Simulation summary

Formula, Space group, Case, lab value, Theory, Result
Cs4Au6S5, P31m, +4.5% biaxial strain in the (0001) plane, "unstrained Cs4Au6S5 (P31m): a = 10.243 Å (single crystal, single-crystal X-ray diffraction)", PBEsol, a-axis length 10.73 Å; unit-cell parameter c 5.054 Å; calculated density 6.178 g cm⁻³; mean nearest-neighbour distance 2.651 Å; shortest bond length from Cs to its first coordination sphere 3.567 Å; first-shell Cs bond distance (max.) 4.616 Å
BaSrMo2O6, P4/mmm, +1% biaxial strain in the (110) plane, -, PBEsol, mean biaxial stress (tension positive) 3.386 GPa
CaCd2P2, P-3m1, at 3 GPa, "CaCd2P2 (CaAl2Si2 type, P-3m1) at ambient pressure: density 4.87 g/cm³ (X-ray density, X-ray diffraction); CaCd2P2 (P-3m1) at ambient pressure: a = 4.277, c = 7.031 Å (diffraction)", PBEsol, a-axis length 4.201 Å; unit-cell parameter c 6.797 Å; calculated density 5.224 g cm⁻³; mean nearest-neighbour distance 2.640 Å; shortest bond length from Cd to its first coordination sphere 2.574 Å; first-shell Cd bond distance (max.) 3.070 Å
Sn₂Cu₃Ni₃, #166, pressure: 8 GPa, -, PBE, a-axis length 4.179 Å; unit-cell parameter c 20.70 Å; calculated density 9.613 g cm⁻³; mean nearest-neighbour distance 2.548 Å; shortest bond length from Sn to its first coordination sphere 2.542 Å; first-shell Sn bond distance (max.) 2.996 Å
ordered AlP₀.₂₅Sb₀.₇₅, #25, "(001) plane strained biaxially by +2%, remaining dimensions unchanged", -, PW91, calculated E_gap 0.66 eV
InGaN2, P-6m2, -, -, PET-OMAD-S (machine-learned potential), V/N 13.1 Å^3/atom
413 MAX phase AlTi₄N₃, -, -, volume 11.33 Å³/atom (diffraction), PBEsol, V/N 11.1 Å^3/atom
Zn₃SnSe₂Te₂, #6, -, -, rev-vdW-DF2, ΔEf -0.31 eV/atom